First-principles data

Task: estimate the evGW0@r2SCAN result for monoclinic Ag3InGa2S6 (silver indium gallium sulfide) (space group C2/m).
Answer: calculated energy band gap 2.04 eV

Task: estimate the r²SCAN result for cubic platinum ditelluride (space group Pa-3).
Answer: calculated energy band gap 0.00 eV
Measurements on PtTe2 (1T monolayer, P-3m1) find a band gap of 0.51 eV (monolayer, film, scanning tunneling spectroscopy).

Q: What does PET-MAD-S 1.6+D3(BJ) (machine-learned potential) give for rhombohedral Al5As2P3 (space group R3m) ((0001) biaxial strain, ε = -1.5%)?
A: The strain energy Es is 5.311 meV/atom and the half-trace of the in-plane stress tensor (compression negative) is -2.757 GPa.

Q: What does GGA-PBEsol give for orthorhombic Mg3HgSe4 (magnesium mercury selenide) (space group Cmmm)?
A: The cell volume per atom is 21.2 Å³ per atom.

Task: estimate the GGA-PBEsol result for orthorhombic magnesium orthostannate (space group Cmc21) (P = 5 GPa).
Answer: static dielectric constant κ 14.9
In experiments on Mg2SnO4 (alloy, Fd-3m) at ambient pressure, the static permittivity is 7.6 (microwave cavity).

Q: What does HSE06+D3(BJ) give for trigonal K2ThBr6 (potassium thorium bromide) (space group P-31m) (ε_[11-20] = +2%, uniaxial)?
A: The calculated Eg^dir is 5.563 eV, the strain energy Es is 0.577 meV/atom and the σ_uniaxial (tensile > 0) is 0.253 GPa.

Task: estimate the r²SCAN result for cubic Ta-Mo-W compound TaMoW2 (space group Fm-3m).
Answer: ρ 16.41 g/cm3, average distance from each atom to its closest neighbor 2.767 angstrom, unit-cell parameter a 6.390 angstrom and mean bond length between the Mo site and its 8 nearest neighbours 2.767 angstrom

Task: estimate the SOGGA result for WIr2Ni (space group P4/mmm).
Answer: cell volume per atom 13.5 Å³ per atom